Crystal, Space group, System, Functional, Remark, Result, measured
orthorhombic Sr₃ZrHf₂O₉, "Cmmm, orthorhombic", -, DFT (PBEsol), -, density 6.825 g/cm³; mean distance to the nearest neighbour 2.214 Å; lattice constant a 5.811 Å; lattice constant b 17.43 Å; lattice constant c 4.108 Å; mean distance from Hf to its 6 nearest neighbours 2.050 Å, -
(110) rock-salt NiO surface, -, 5.7 Å film, optB86b-vdW, doubtful, work function 5.18 eV, NiO (Fm-3m): work function 6.3 eV (photoemission spectroscopy)
rhombohedral MgO, "R-3m, rhombohedral", "neutral Li at an interstitial site, under -2.4% of biaxial strain in the (111) plane, 32-atom cell", HSE06 hybrid DFT, "doubtful: the moment doesn't fit the electron count, so bands are partly filled on this k-mesh", theoretical widest gap near the Fermi level 6.082 eV; theoretical gap between filled and empty levels 0.000 eV; net spin moment of the cell 0.750 μB; largest spin moment on one atom 0.020 μB, "undoped MgO (Fm-3m): band gap 7.7 eV (direct, optical)"
cubic SrSnO₃, -, -, r2SCAN meta-GGA, -, volume 13.4 Å³ per atom, SrSnO3 (Pnma): volume 13.07 Å³/atom (diffraction)
ScRu, -, "(110) film, about 9 Å thick, with Ti for the outermost Sc", DFT (PBE), -, density of states within about 0.2 eV of the Fermi level 0.865 states/eV per atom, -
(11-20) rhombohedral ZnGaPS surface, "R3m, rhombohedral", 5.7 Å film, HSE06@PBE, -, ionization potential 6.26 eV, -
alpha-SnO, "P4/nmm, tetragonal", "sheet, 1 layer", DFT-LDA, -, electron affinity 2.47 eV, "SnO (P4/nmm): electron affinity 3.8 eV (printed film about 4 nm thick, UPS)"
(010) orthorhombic YSc₂N₃ surface, "Immm, orthorhombic", 6.9 Å film, DFT (PBE), -, ionization potential 3.30 eV, -
β-Si₃N₄, -, -, DFT (PBE), -, volume 10.6 Å³ per atom, "volume 10.40 Å³/atom (295 K, diffraction)"
(0001) trigonal TaGeSi surface, "P3₂12, trigonal", 6.7 Å film, DFT (PBE), -, mean distance to the nearest neighbour 2.634 Å; distance between the film's outermost nuclei 4.835 Å; shortest distance between two atoms 2.547 Å, -
(100) monoclinic CoPd₃Ni₂ surface, "C2/m, monoclinic", 12.8 Å film, PET-OMat-S (machine-learned potential), -, surface energy 1.38 J/m², -
(001) rock-salt AgCl surface, "Fm-3m, cubic", 8.4 Å film, DFT (PBE), -, theoretical smallest direct gap 2.507 eV, "bulk AgCl (Fm-3m): smallest direct gap 5.15 eV (single crystal, direct transition at zone centre)"
Zn2TeS, P-4m2, -, DFT-LDA, -, volume 22.4 Å³ per atom, -
CuZnAl4, I422, "(100) surface, 12.4 Å film", DFT (PBE), -, density of states within about 0.2 eV of the Fermi level 0.405 states/eV per atom, -
(110) orthorhombic InAl₂N₃ surface, "Cmc2₁, orthorhombic", 9.8 Å film, DFT (PBE), -, ionization potential 5.38 eV, -
AlNO4, P21, "(100) surface, 7.8 Å film", PBE0@PBE, -, electron affinity 4.83 eV, -